Calculated properties

ordered W$_{0.5}$Mo$_{0.5}$Te$_{2}$ (Cm, #8), two-dimensional (2D) nanosheet, 2 layers by r2SCAN+rVV10 -> calculated bandgap energy 1.1 eV
MgSb$_{2}$O$_{6}$ (C2/m, #12) by PBE+U -> calculated bandgap energy 1.5 eV; vs experiment: MgSb2O6 (P42/mnm): optical gap = 4.3 eV (powder, optical)
GaAlAs2 (P3m1), (11-20) surface, 8.1 Å film by DFT (PBE) -> electron affinity 3.8 eV
ordered Ga$_{0.5}$Al$_{0.5}$N (R$\bar{3}$m, #166), substitutional C on the N site (next to 6 Al), 25% C by r2SCAN meta-GGA -> calculated maximum bandgap in the neighbourhood of the Fermi energy 0.247 eV, calculated energy separation between the highest filled and lowest empty states 0.000 eV
GeBi2Sb2Te7 (P-3m1), I substituting for Te (next to 3 Ge and 3 Sb), 1 in 21 by DFT-LDA (remark: doubtful: it includes the strain energy of another functional's geometry) -> energy of substitution -0.2 eV
AlInSe$_{3}$ (R3c, #161) by DFT (PBEsol) (remark: without LO-TO splitting) -> ω$_{max}$(Γ) 289 1/cm
MgZn2O3 (Imm2), neutral Zn-on-Mg antisite, under +1% of biaxial strain in the (100) plane ({110} on the underlying cubic axes), 30-atom cell, from the pure elements by r2SCAN meta-GGA (remark: doubtful: it includes the strain energy of another functional's geometry) -> formation enthalpy 2.5 eV
PdTiSi$_{2}$ (Pmc2$_{1}$, #26) by optB88-vdW (remark: doubtful: it includes the strain energy of another functional's geometry) -> formation energy -0.4 eV atom⁻¹
NbHfSe$_{4}$, substitutional Br on the Se site (next to 1 Hf and 2 Nb) in a sheet, 4.17% Br by DFT (PBE) (remark: doubtful: the cells may differ in a second way, such as a distortion that only some of them made, so their differences needn't come from the stated change) -> DOS near E$_{F}$ (about ±0.4 eV) 0.327 states/eV per atom
LiC (Immm, #71), (100) slab, 7.3 Å film by r2SCAN meta-GGA -> ionization potential (IP) 6.2 eV
ordered Ga$_{0.5}$Al$_{0.5}$P$_{0.5}$As$_{0.5}$ (R3m, #160) by HSE06@PBE -> calculated maximum bandgap in the neighbourhood of the Fermi energy 2.015 eV, calculated energy separation between the highest filled and lowest empty states 2.015 eV
YRbS$_{2}$ (R$\bar{3}$m, #166) by DFT (PBE) -> volume per atom 28 A^3/atom; vs experiment: volume = 26.95 Å³/atom (302 K, diffraction)
ordered ThSe$_{0.5}$S$_{2.5}$ (Pm, #6), two-dimensional (2D) nanosheet, 1 layer by r2SCAN+D3(BJ) -> hole effective mass (harmonic mean over directions) 0.717 m_e
ordered ScTa$_{0.5}$Nb$_{0.5}$N$_{2}$ (P$\bar{6}$m2, #187), (11$\bar{2}$0) slab, 6.2 Å film by DFT (PBE) -> E$_{surf}$ 2.7 J/m²
GaTlAu (Imma, #74) by LAK -> DOS near E$_{F}$ (about ±0.4 eV) 0.312 states/eV per atom
L10 CuAu, (110) slab, 10.3 Å film by DFT (PBE) -> E$_{surf}$ 1.1 J/m²
K2SbNbO6 (Amm2), N substituting for O (next to 2 Nb), 8.33% N by DFT-LDA -> total spin moment per cell 1.041 μB, largest on-site spin moment 0.716 μB
ordered Cd$_{0.8}$Hg$_{0.2}$Te (Cm, #8), substitutional Mg on the Cd site (site 4 of 4), 1 in 12 by DFT (PBE) -> cell length a 8.110 Å, cell length b 4.682 Å, c 19.27 Å, mean dopant-site bond length (CN = 4) 2.824 Å, ΔV/V (per-atom volumes) -0.333 %
Al$_{2}$InSb$_{3}$ (P3m1, #156), neutral In on the Sb site (next to 1 Al and 3 In), 24-atom cell by DFT (PBEsol) -> calculated energy separation between the highest filled and lowest empty states 0.000 eV
TiTa2Nb3N6 (P3m1), Cl substituting for N (site 5 of 6), 4.17% Cl by DFT (PBEsol) -> DOS near E$_{F}$ (about ±0.4 eV) 0.236 states/eV per atom
Ca2OsH6 (Fm-3m), (111) surface, 16.5 Å film by PBE0@PBE -> electron affinity 0.6 eV
CuAl2-type In$_{2}$Ag by PET-MAD-S 1.6 (machine-learned potential) -> formation energy 0.0 eV atom⁻¹
TiSi (Cmmm), (010) surface, 4.1 Å film by DFT (PBE) (remark: doubtful: it includes the strain energy of another functional's geometry) -> E$_{surf}$ 1.0 J/m²
L10 FeNi by DFT (PBEsol) -> DOS near E$_{F}$ (about ±0.2 eV) 0.636 states/eV per atom, mean Fermi speed 4.565 10⁵ m/s, spin polarization ratio near the Fermi energy -31.71 %, largest on-site spin moment 2.533 μB; vs experiment: Fe0.5Ni0.5 (alloy, Fm-3m): ordered moment = 2.54 μB (single crystal, for Fe, 300 K, disordered, neutron scattering)
cristobalite SiO$_{2}$ (P4$_{1}$2$_{1}$2, #92), (100) slab, 7.6 Å film by PBE0@PBE -> calculated minimum direct energy gap 8.285 eV; vs experiment: bulk SiO2 (P42/mnm): optical gap = 8.75 eV (single crystal, 290 K, optical absorption threshold)
Sn2GeSi (P3m1) by DFT (PBE) -> volume per atom 29 A^3/atom
ordered HfTe$_{1.5}$S$_{1.5}$, two-dimensional (2D) nanosheet, under +1% of biaxial strain in its plane by DFT (PBEsol) -> calculated energy separation between the highest filled and lowest empty states 0.000 eV
CdTeMoO6 (P-421m) by r2SCAN+D3(BJ) (remark: doubtful) -> hole effective mass (harmonic mean over directions) 3.985 m_e
RuSc$_{2}$LaO$_{6}$ (R3, #146), substitutional N on the O site (3-fold site), 1 in 24 by DFT (PBE) (remark: doubtful: it includes the strain energy of another functional's geometry) -> energy of substitution 3.0 eV
AlIn$_{2}$PSb$_{2}$ (Cm, #8), (010) slab, 6.6 Å film by PBE+D3(BJ) -> ionization potential (IP) 4.9 eV
rock-salt ScS (Fm$\bar{3}$m, #225), substitutional N on the S site, 1 in 16 by r2SCAN meta-GGA -> DOS near E$_{F}$ (about ±0.4 eV) 0.508 states/eV per atom
ordered Ta$_{0.5}$Nb$_{0.5}$Se$_{4}$ (P422, #89), (110) slab, 16.7 Å film by DFT (PBEsol) -> average nearest-neighbor distance ⟨d$_{NN}$⟩ 2.503 Å, vertical distance between the film's topmost and bottommost nuclei 16.26 Å, shortest interatomic distance 2.345 Å